DFT results

TiCo3Al2 (Cmmm), neutral Al vacancy (site 2 of 3), 36-atom cell, from the pure elements by SevenNet-l3i5 (machine-learned potential) -> ΔEf 2.92 eV
CoFe4B2Si (Fmmm, #69), phosphorus replacing boron, 1 in 8 by DFT-r2SCAN -> density of electronic states g(E) within roughly 0.4 eV on either side of the Fermi level 0.691 states/eV per atom, spin polarisation near the Fermi level -54.47 %, total spin magnetic moment of the cell 39.65 μB, largest local magnetic moment (spin contribution) 2.430 μB
AlZn3(11-20) (R-3m, #166), 7.0 Å film by DFT-PBEsol -> electron work function 4.22 eV
HfSb (P2_13, #198) by DFT-r2SCAN -> density of electronic states g(E) within roughly 0.4 eV on either side of the Fermi level 0.387 states/eV per atom
SnMnTl2Cl6 (R-3, #148) by DFT-PBEsol (remark: not the ground state) -> second-order elastic constant C33 29.15 GPa, second-order elastic constant C44 8.64 GPa, largest local magnetic moment (spin contribution) 4.367 μB, Poisson's ratio (Voigt–Reuss–Hill average) 0.383, longitudinal sound velocity vl (polycrystalline) 2.784 km/s, speed of sound (shear waves, polycrystal) 1.212 km/s
Cd5ZnSe3Te3 (P3m1), neutral Se-on-Te antisite (site 1 of 3), 36-atom cell by Hartree-Fock -> calculated maximum gap around the Fermi energy 6.829 eV, calculated energy separation between the highest filled and lowest empty states 6.829 eV
ScAlN2 (Pm), Si substituting for Al (site 3 of 4), 1 in 8 by DFT-PBEsol -> substitution energy 1.29 eV
Ga6PAs2Sb3 (Cm, #8), neutral gallium vacancy (next to 2 As and 2 Sb), 36-atom cell by DFT-r2SCAN -> mean outward NN displacement Δr around the defect -0.227 Å, largest displacement of a host atom 0.352 Å
Al2Ni2Y(100) (I4/mmm, #139), 8.1 Å film by optPBE-vdW -> density of electronic states g(E) within roughly 0.2 eV on either side of the Fermi level 0.722 states/eV per atom
SrB2S4 (Cc, #9), bismuth replacing sulfur (site 2 of 4), 1 in 24 by DFT-PBEsol -> total spin magnetic moment of the cell 1 μB
HfPbO3(010) (P2_1/m, #11), 8.6 Å film by DFT-r2SCAN -> calculated energy band gap 3.37 eV [experiment: bulk HfPbO3 (perovskite, Pbam): band gap = 3.4 eV (optical measurement)]
VNbO5 (Pnma, #62), tantalum replacing vanadium, 1 in 4 by r2SCAN+D3(BJ)-ATM -> substitution energy -1.19 eV